GAM run on Pb2SeTe (Imma) finished: average volume per atom = 36 Å^3/atom
r2SCAN run on rhombohedral NbSeSH (R3m), -1.5% uniaxial strain along [11-20] (remark: doubtful) finished: electron band mass = 0.67 mₑ
HSE06 run on tetragonal Ta2La3N5O2 (I4/mmm) (remark: doubtful: it includes the strain energy of another functional's geometry) finished: ΔEf = -2.0 eV per atom
HSE06 run on Ca2OsBiO6 (R-3) (remark: doubtful: two programs disagree under PBEsol) finished: unit cell dimension c = 13.91 Å
MACE-MPA-0 (machine-learned potential) run on YbMnIn5 (P4/mmm) finished: elastic constant C44 = 28.29 GPa, Poisson's ratio νH in the Hill approximation = 0.270, polycrystalline longitudinal sound velocity = 3.156 km s⁻¹, speed of sound (shear waves, polycrystal) = 1.772 km s⁻¹, Debye temperature derived from elastic moduli = 202.8 K
r2SCAN run on HfAu5Zn4 (P4/mmm), +2% biaxial strain in the (001) plane, other dimensions held (remark: doubtful) finished: E_strain = 10.89 meV/atom
PBEsol run on orthorhombic Nb2TaC (Cmmm) finished: mass per unit volume = 10.57 g/cm3, average distance from each atom to its closest neighbor = 2.159 Å, a = 4.589 Å, unit-cell edge length b = 8.752 Å, unit cell dimension c = 2.963 Å, average distance from the Nb site to its 2 nearest neighbors = 2.113 Å
optB88-vdW run on manganese aluminium boride MAB phase, +2.4% biaxial strain in the (100) plane, other dimensions held finished: electronic density of states near the Fermi level (within about 0.2 eV) = 0.515 states/eV per atom, spin polarisation in the vicinity of the Fermi level = 46.60 %, maximum spin magnetic moment on a single atom = 0.485 μB [experiment: unstrained Mn2AlB2 (Cmmm): ordered moment 0.71 μB (for Mn, 1.6 K, neutron powder diffraction)]
r2SCAN run on orthorhombic Au3AgNi2Cr2 (Fmmm) finished: magnetization M = 1.1 μB per atom
PBEsol run on RhNiCu5 (Cm) finished: average distance from the Rh site to its 12 nearest neighbors = 2.571 Å
PBEsol run on tetragonal ZnIr2Fe (P4/mmm), +3% biaxial strain in the (001) plane finished: strain along the (001) plane normal = -4.142 %
LDA run on monoclinic Au5Fe3 (P2/m) (remark: not the ground state) finished: electronic density of states near the Fermi level (within about 0.4 eV) = 1.273 states/eV per atom, maximum spin magnetic moment on a single atom = 2.954 μB
MACE-MPA-0 (machine-learned potential) run on Ba2NiLi3Si2 (P3m1) finished: average volume per atom = 23 Å^3/atom
HSE06 run on orthorhombic WBa2O5 (Pnma), +1.5% shear strain between [001] and [100] finished: calculated smallest direct gap = 4.352 eV, E_strain = 0.517 meV/atom, shear stress τ = 0.730 GPa [experiment: unstrained WBa2O5 (Pnma): band gap 3.9 eV (powder, UV-vis diffuse reflectance)]
LDA run on orthorhombic Co3NiSi8 (Cmmm), -2.4% biaxial strain in the (001) plane finished: electronic density of states near the Fermi level (within about 0.4 eV) = 0.270 states/eV per atom, E_strain = 15.93 meV/atom, average in-plane stress (σxx + σyy)/2 (tensile > 0) = -9.266 GPa
optB86b-vdW run on monoclinic Re2Nb2S7Te (Pm), +1.5% uniaxial strain along [010] finished: calculated smallest direct gap = 1.083 eV
MACE-MPA-0 (machine-learned potential) run on monoclinic AuSrSe2 (C2/m) (remark: doubtful: the cells may differ in a second way, such as a distortion that only some of them made, so their differences needn't come from the stated change) finished: average volume per atom = 27 Å^3/atom
rVV10 run on α-SnO (P4/nmm), -1.2% uniaxial strain along [110] finished: average volume per atom = 19 Å^3/atom [experiment: unstrained SnO (P4/nmm): volume 18.13 Å³/atom (296 K, diffraction)]
GW (G₀W₀@HSE06) run on Ti2SnPtS8 (P3m1), -0.8% biaxial strain in the (0001) plane finished: calculated smallest direct gap = 1.514 eV
PBEsol run on tetragonal GaAl4P5 (I-4) finished: elastic constant C13 = 65.19 GPa, elastic constant C33 = 129.1 GPa, elastic constant C44 = 60.93 GPa, Poisson's ratio νH in the Hill approximation = 0.270, empirically predicted hardness HV = 7.100 GPa, polycrystalline longitudinal sound velocity = 7.425 km s⁻¹
r2SCAN+rVV10 run on BaB2F8 (P-3m1) (remark: doubtful) finished: directionally averaged hole effective mass (harmonic mean) = 6.266 mₑ
HSE06+D3(BJ) run on NbW3S2Se6 (P-6m2) (remark: doubtful: it includes the strain energy of another functional's geometry) finished: ΔEf = -0.8 eV per atom
HSE06 run on tetragonal carbon diselenide (P4_2/mnm) finished: calculated electronic band gap = 2.9 eV
AM05 run on tetragonal SnCd2La5 (I4/mcm) (remark: doubtful: it includes the strain energy of another functional's geometry) finished: ΔEf = -0.4 eV per atom
HSE03 run on Ni2S (Cmcm) finished: electronic density of states near the Fermi level (within about 0.2 eV) = 0.558 states/eV per atom
optPBE-vdW run on trigonal Tl4Ga3InSe8 (P3m1), +1% biaxial strain in the (0001) plane, other dimensions held finished: E_strain = 1.164 meV/atom, average in-plane stress (σxx + σyy)/2 (tensile > 0) = 0.673 GPa
PBEsol+SOC run on tetragonal NiPrSi (P4/nmm) finished: electronic density of states near the Fermi level (within about 0.2 eV) = 2.462 states/eV per atom, maximum spin magnetic moment on a single atom = 1.923 μB, maximum magnitude of the site-projected orbital moment = 1.464 μB
PET-OMat-S (machine-learned potential) run on CaFeCoC2 (I-4m2) (remark: without LO-TO splitting) finished: maximum zone-center phonon frequency (no LO-TO splitting) = 591 1/cm
r2SCAN+SOC run on tetragonal SnLi10P2S12 (P4_2mc) finished: electron band mass = 0.46 mₑ
MACE-MPA-0 (machine-learned potential) run on BaAl2HfO6 (I-42m) finished: average volume per atom = 11 Å^3/atom
r2SCAN+SOC run on tetragonal CoIrLu2 (P4/mmm), at 10 GPa finished: magnetization M = 0.1 μB per atom
rVV10 run on monoclinic SbO2IF8 (P2_1/c), at 6 GPa finished: average volume per atom = 12 Å^3/atom [experiment: SbO2IF8 (P21/c) at ambient pressure: volume 14.60 Å³/atom (diffraction)]